Calculated properties

| Crystal | Symmetry | System | measured | Functional | Remark | Result |
|---|---|---|---|---|---|---|
| Cl2Co2O4Sr3 (101) surface | I4/mmm | 11.4 Å film | - | DFT-PBEsol | - | spin polarisation near the Fermi level -83.63 %; largest spin moment on one atom 2.095 μB |
| Y7ScSi8 | C2/m | close pair | - | DFT-HSE06 | doubtful: it includes the strain energy of another functional's geometry | interaction energy of the pair (negative for attraction) -0.034 eV |
| LaRh9Sc2 | C2/m | Ni_{Rh} defect (12-fold site), 1 in 27 | - | HSE12 | - | density of states within about 0.4 eV of the Fermi level 0.549 states/eV per atom |
| RhCo5Pt2 | I4/mmm | neutral Rh-on-Co antisite (next to 6 Co, 4 Pt and 2 Rh), 32-atom cell, from the pure elements | - | DFT-PBEsol | - | formation energy 0.1 eV |
| ordered Ga0.625Al0.375Sb | Cm | - | - | DFT-r2SCAN | - | formation energy -0.2 eV/atom |
| Cd8S3Se5 | P3m1 | As substituting for Se (site 2 of 5), 1 in 15 | - | DFT-PBEsol | doubtful: the moment doesn't fit the electron count, so bands are partly filled on this k-mesh | net spin moment of the cell 0.551 μB; largest spin moment on one atom 0.154 μB |
| ordered Ba0.5Ca0.5As (11-20) surface | P-6m2 | 14.2 Å film | - | DFT-HSE06 | - | theoretical smallest direct gap 0.506 eV |
| AgAlAuY (110) surface | F-43m | 9.5 Å film | - | optB88-vdW | - | density of states within about 0.2 eV of the Fermi level 0.540 states/eV per atom |
| MoSe3TeTi | P3m1 | Te_{Se}^{×} defect (site 3 of 3), 24-atom cell, from the pure elements | - | HSE06+D3(BJ) | doubtful: it includes the strain energy of another functional's geometry | formation energy 0.6 eV |
| Ga3Mg2Ru | R-3m | Zn_{Ga} defect, 1 in 12 | - | optPBE-vdW | doubtful: it includes the strain energy of another functional's geometry | substitution energy -0.1 eV |
| Ta8Ti | I4/mmm | - | - | EAM (force field) | - | elastic constant C44 82.88 GPa; Poisson's ratio (Hill average) 0.340; longitudinal speed of sound in a polycrystal 4.156 km/s; transverse speed of sound in a polycrystal 2.049 km/s; elastic Debye temperature 261.4 K |
| HfTiAl4 | F-43m | Zn substituting for Al, 1 in 32 | - | DFT-PBEsol | - | density of states within about 0.4 eV of the Fermi level 0.423 states/eV per atom |
| Al3Ga2Zn2 (100) surface | C2/m | 17.1 Å film | - | DFT-HSE06 | doubtful: it includes the strain energy of another functional's geometry | surface energy 0.8 J/m2 |
| Pb2Sn2SeTe3 | C2/m | (010) surface, 11.1 Å film | - | HISS | doubtful: it includes the strain energy of another functional's geometry | surface energy 0.4 J/m2 |
| Ga3InN2Sb2 (010) surface | Cm | 7.6 Å film | - | DFT-r2SCAN | - | surface energy 0.3 J/m2 |
| Br2Cl4Cs2Hf | C2/m | - | - | DFT-r2SCAN | doubtful | mean electron effective mass 2.15 m_e |
| LiCa3SbO6 | R-3c | Sn substituting for Sb, 1 in 4 | - | DFT-HSE06 | - | theoretical widest gap near the Fermi level 4.820 eV; theoretical gap between filled and empty levels 0.520 eV; net spin moment of the cell 1 μB; largest spin moment on one atom 0.156 μB |
| Co2Ga2IrMn2Ni | P-4m2 | Fe_{Ni} defect, 1 in 4 | - | DFT-r2SCAN | doubtful | substitution energy 1.2 eV |
| Al6As5P | C2 | Vac_{Al}^{×} defect (site 1 of 3), 48-atom cell | - | optPBE-vdW | doubtful: the moment doesn't fit the electron count, so bands are partly filled on this k-mesh | net spin moment of the cell 1.668 μB; largest spin moment on one atom 0.207 μB |
| SrSi2-type BaSi2 | - | Pb_{Si} defect, 1 in 32 | - | DFT-PBEsol | - | theoretical gap between filled and empty levels 0.000 eV |
| GaHf3Ru2 | P4/mmm | - | - | DFT-r2SCAN | - | volume 17 Å³/atom |
| Al3Ru2 | I4/mmm | In_{Ru} defect, 1 in 10 | - | DFT-PBEsol | - | substitution energy 2.5 eV |
| GaHf2Mn3 | R-3m | Mn_{Ga}^{×} defect, 24-atom cell | - | DFT (LDA) | doubtful | net spin moment of the cell 0.020 μB |
| BiNa3 | P-3c1 | - | BiNa3 (monolayer (single triple layer), (001) oriented, P63/mmc): band gap 0.44 eV (monolayer, film, 5 K, scanning tunnelling spectroscopy) | r2SCAN+D3(BJ)-ATM | - | theoretical widest gap near the Fermi level 0.319 eV; theoretical gap between filled and empty levels 0.319 eV |